{"compound": "LiZr2Zn3", "space_group": "P4_332", "method": "DFT-r2SCAN", "net magnetization [μB/atom]": 0.39}
{"compound": "HfZnAs2", "space_group": "I-42d", "method": "r2SCAN+rVV10", "net magnetization [μB/atom]": 0.00}
{"compound": "La2Bi4O8Te", "space_group": "P4/mmm", "method": "r2SCAN+rVV10", "net magnetization [μB/atom]": 0.00}
{"compound": "BaNdCdPSe2", "space_group": "Cmcm", "method": "DFT-r2SCAN", "remark": "4f moments left out", "net magnetization [μB/atom]": 0.00}
{"compound": "ScGaS3", "space_group": "Pnma", "method": "DFT-r2SCAN", "net magnetization [μB/atom]": 0.00}
{"compound": "Ba3Ti2O5Br2", "space_group": "I4/mmm", "method": "r2SCAN+rVV10", "remark": "the magnetic order is undecided", "net magnetization [μB/atom]": 0.00}
{"compound": "Th2GeTe", "space_group": "R-3m", "method": "DFT-PBEsol", "net magnetization [μB/atom]": 0.00}
{"compound": "Ga2(CN2)3", "space_group": "R-3c", "method": "DFT-HSE06", "net magnetization [μB/atom]": 0.00}
{"compound": "BiPdO2", "space_group": "P21/m", "method": "DFT-r2SCAN", "net magnetization [μB/atom]": 0.00}
{"compound": "Ta3Nb2Te", "space_group": "P2_1/c", "method": "DFT-r2SCAN", "net magnetization [μB/atom]": 0.00}
{"compound": "NaBS2", "space_group": "I-42d", "method": "DFT-r2SCAN", "net magnetization [μB/atom]": 0.00}
{"compound": "Ba7Sr16CaFe16N32", "space_group": "P1", "method": "DFT-r2SCAN", "net magnetization [μB/atom]": 0.00}
{"compound": "Hf3Zr2Hg2C2N2", "space_group": "R-3m", "method": "DFT-PBEsol", "net magnetization [μB/atom]": 0.00}
{"compound": "4H-Ag", "space_group": "P63/mmc", "method": "r2SCAN+rVV10", "net magnetization [μB/atom]": 0.00}
{"compound": "BaRu2Al9", "space_group": "P6/mmm", "method": "DFT-r2SCAN", "net magnetization [μB/atom]": 0.00}
{"compound": "MoGaAl", "space_group": "Cmcm", "method": "r2SCAN+rVV10", "net magnetization [μB/atom]": 0.00}
{"compound": "Bi2Zr6O15", "space_group": "P2_1", "method": "DFT-r2SCAN", "net magnetization [μB/atom]": 0.00}
{"compound": "MgGa2Te4", "space_group": "I-4", "method": "r2SCAN+rVV10", "net magnetization [μB/atom]": 0.00}
{"compound": "Heusler MgNi2In", "method": "DFT-r2SCAN", "net magnetization [μB/atom]": 0.00}
{"compound": "Mn2Ni4GaSn", "space_group": "P4/mmm", "method": "DFT-r2SCAN", "net magnetization [μB/atom]": 1.20}
{"compound": "Ba8Pd2Au3", "space_group": "C2/m", "method": "r2SCAN+rVV10", "remark": "the magnetic order is undecided", "net magnetization [μB/atom]": 0.06}
{"compound": "Tl3Cu6Mg16Al7Se32", "space_group": "P-42m", "method": "DFT-r2SCAN", "net magnetization [μB/atom]": 0.00}
{"compound": "Co3IrGe3Sb6Se3", "space_group": "R3", "method": "r2SCAN+rVV10", "net magnetization [μB/atom]": 0.00}
{"compound": "Ba2Ag2NiO2Se2", "space_group": "I4/mmm", "method": "DFT-r2SCAN", "net magnetization [μB/atom]": 0.00}
{"compound": "LiCo3Al4", "space_group": "Im-3m", "method": "DFT-r2SCAN", "remark": "the magnetic order is undecided", "net magnetization [μB/atom]": 0.00}
{"compound": "SrRhAsF", "space_group": "P4/nmm", "method": "DFT-r2SCAN", "remark": "the magnetic order is undecided", "net magnetization [μB/atom]": 0.09}
{"compound": "KCuU2V2O12", "space_group": "P2_1/c", "method": "DFT-r2SCAN", "net magnetization [μB/atom]": 0.00}
{"compound": "FePd", "space_group": "C2/m", "experiment": "FePd (alloy, Fm-3m): saturation moment per atom 1.685 μB (magnetic induction)", "method": "DFT-r2SCAN", "net magnetization [μB/atom]": 1.68}
{"compound": "MgPt5Si", "space_group": "P4/mmm", "method": "DFT-r2SCAN", "net magnetization [μB/atom]": 0.00}
{"compound": "CeFeGe2", "space_group": "P2_1/m", "method": "DFT-r2SCAN", "remark": "the magnetic order is undecided", "net magnetization [μB/atom]": 0.66}
{"compound": "Tl2Mg12Zn12Te13Se13", "space_group": "P1", "method": "HSEsol", "net magnetization [μB/atom]": 0.00}
{"compound": "MgNiP2S6", "space_group": "P2_1", "method": "r2SCAN+rVV10", "net magnetization [μB/atom]": 0.00}